Computed values

HSE06+D3(BJ) gives SnPtS3Se in No. 8 (+2% uniaxial strain along [001]) a lowest ω_opt(Γ) (< 0 if imaginary) of 94.29 cm-1.
HISS gives YZnGa2Al4 in P4/mmm a N(E) within ~0.2 eV of EF of 0.370 states/eV per atom.
r2SCAN predicts that Al5As2Sb3 in I-4m2 (-2% biaxial strain in the (001) plane) has a lowest ω_opt(Γ) (< 0 if imaginary) of 58.15 cm-1, a lattice thermal conductivity (κxx + κyy + κzz)/3 at 300 K of 37.88 W/(m K), a phonon thermal conductivity κph in the plane normal to c at 300 K of 43.26 W/(m K) and a κl,avg (300 K, no isotope scattering) of 38.70 W/(m K).
HSE12s predicts that barium yttrium oxide (BaY2O4) in No. 63 has an electron effective mass of 0.58 m₀.
Experimentally, unstrained AlP (F-43m) has a density of 2.42 g/cm³. r2SCAN predicts that wurtzite AlP in P63mc (-0.8% biaxial strain in the (0001) plane) has a cell length a of 3.831 Å, a length of lattice vector c of 6.370 Å, a calculated density of 2.377 g cm⁻³, an average nearest-neighbour interatomic distance of 2.356 Å, a shortest P nearest-neighbour distance of 2.356 Å and a distance from P to its farthest first-shell neighbor of 2.375 Å.
rev-vdW-DF2 gives LaAt3 in No. 63 a theoretical band gap Eg of 1.42 eV.
When FeAs2 (Pnnm) at ambient pressure is measured, the volume is 15.24 Å³/atom (diffraction). TM gives loellingite iron diarsenide (at 2 GPa) a V/N of 14.4 Å3/atom.
HSE06+D3(BJ) predicts that Al2SeS in No. 8 has an electron effective mass of 0.46 m₀.